With SCAN, we obtain for full-Heusler Li2NaSb a formation energy per atom of -0.65 eV atom⁻¹.
Calculations on NbRuO4 in Cmmm (under biaxial strain of -1% in the (010) plane) with DFT-r2SCAN yield a cell volume per atom of 11.0 Å3/atom.
Calculations on Ta2TiRuO8 in P2/m with SevenNet-l3i5 (machine-learned potential) yield a cell volume per atom of 11.5 Å3/atom.
Calculations on InGa3SeS3 in P3m1 (under biaxial strain of +1.6% in the (0001) plane) with PBE+D3(BJ) yield a cell volume per atom of 23.9 Å3/atom.
Calculations on Hf2ZrSSe5 in P3m1 (under biaxial strain of +1.6% in the (0001) plane, other dimensions fixed) with vdW-DF-C09 yield a calculated direct band gap of 0.900 eV.
With optB88-vdW, we obtain for ZrHfSiO6 in P2 (pressure: 1.5 GPa) a calculated band gap Eg of 4.56 eV.
Calculations on tin ditelluride in Fd-3m with PBE+D3 yield a density of states within about 0.4 eV of the Fermi energy of 0.624 states/eV per atom.
With MS2, we obtain for body-centered cubic molybdenum a cell volume per atom of 15.6 Å3/atom. In the lab, Mo (Im-3m) shows a volume of 15.57 Å³/atom (diffraction).
Calculations on AuMnSb in I-4m2 with DFT-PBEsol yield a vt (polycrystal) of 1.483 km/s and a θD^el of 179.8 K.
Calculations on HfZrCrN3 in P3m1 (+1.5% uniaxial strain along [1-100], other dimensions held) with DFT-r2SCAN yield a total magnetic moment per atom of 0.00 Bohr magnetons per atom.
Calculations on AlB2-type YB2 in P6/mmm with DFT-PBEsol yield a density of states within about 0.2 eV of the Fermi energy of 0.332 states/eV per atom and a mean Fermi velocity ⟨vF⟩ of 6.012 10⁵ m/s.
Calculations on Pb2SnHfO6 in R3m (uniaxial strain ∥ [11-20]: -1.5%) with DFT-PBE yield an a-axis lattice constant of 5.862 Å, a c-axis length of 14.63 Å, a volumetric mass density of 9.334 g/cm^3, a mean nearest-neighbour distance of 2.134 Å, a shortest O–neighbor distance in the first coordination shell of 2.032 Å and a maximum first-shell O–neighbour separation r_max of 2.152 Å.
Calculations on SnBi4Te7 in P-3m1 (under biaxial strain of -0.75% in the (0001) plane) with DFT (LDA) yield an E(ε) − E(0) of 0.808 meV per atom and a mean in-plane stress (negative in compression) of -0.535 GPa.
With DFT-PBE, we obtain for InGaAsSb in Cm (under biaxial strain of +2% in the (010) plane) an a-axis lattice constant of 16.63 Å, a cell length b of 4.315 Å, a c-axis length of 10.66 Å, a volumetric mass density of 5.159 g/cm^3, a mean nearest-neighbour distance of 2.639 Å and a shortest Sb–neighbor distance in the first coordination shell of 2.681 Å.
Calculations on CuInGeSe4 in I-4 (under biaxial strain of +1% in the (001) plane) with DFT-r2SCAN yield an a-axis lattice constant of 5.862 Å, a c-axis length of 10.57 Å, a volumetric mass density of 5.183 g/cm^3, a mean nearest-neighbour distance of 2.424 Å, a shortest Se–neighbor distance in the first coordination shell of 2.385 Å and a maximum first-shell Se–neighbour separation r_max of 2.620 Å.
Calculations on VN in P4/nmm with vdW-DF-cx yield a cell volume per atom of 8.6 Å3/atom. Experiment gives VN (Fm-3m) a volume of 8.82 Å³/atom (293 K, diffraction).
Calculations on Ta3Hf2C5 in I4/mmm with LAK yield a density of states within about 0.2 eV of the Fermi energy of 0.246 states/eV per atom.
With rev-vdW-DF2, we obtain for Sn2GeSe3 in P-3m1 (under biaxial strain of -1.5% in the (0001) plane) an E(ε) − E(0) of 3.151 meV per atom and a mean in-plane stress (negative in compression) of -1.276 GPa.
Calculations on β-Ge3N4 in P63/m (started as P63/m) with PET-MAD-S 1.6+D3(BJ) (machine-learned potential) yield a cell volume per atom of 12.2 Å3/atom.
With DFT-r2SCAN, we obtain for Zr3Al3C5 in P6_3/mmc (under biaxial strain of -1% in the (0001) plane) a density of states within about 0.4 eV of the Fermi energy of 0.084 states/eV per atom, an E(ε) − E(0) of 3.880 meV per atom and a mean in-plane stress (negative in compression) of -5.207 GPa.
With DFT-HSE06, we obtain for CdHgS2 in P3m1 a calculated direct band gap of 1.230 eV.
Calculations on cadmium monoxide in P4_2/mnm with MACE-MPA-0 (machine-learned potential) yield a cell volume per atom of 17.9 Å3/atom. Experimentally, CdO (Fm-3m) has a volume of 12.94 Å³/atom (diffraction).
Calculations on rock-salt barium monotelluride in Fm-3m with PET-OMat-S+D3(BJ) (machine-learned potential) yield a cell volume per atom of 42.8 Å3/atom. As measured, it has a volume of 42.62 Å³/atom (diffraction).
Calculations on YSc4In2N7 in R3m (under biaxial strain of -2% in the (11-20) plane) with DFT-PBEsol yield an a-axis lattice constant of 3.217 Å, a c-axis length of 53.88 Å, a volumetric mass density of 6.056 g/cm^3, a mean nearest-neighbour distance of 2.228 Å, a shortest Y–neighbor distance in the first coordination shell of 2.307 Å and a maximum first-shell Y–neighbour separation r_max of 2.349 Å.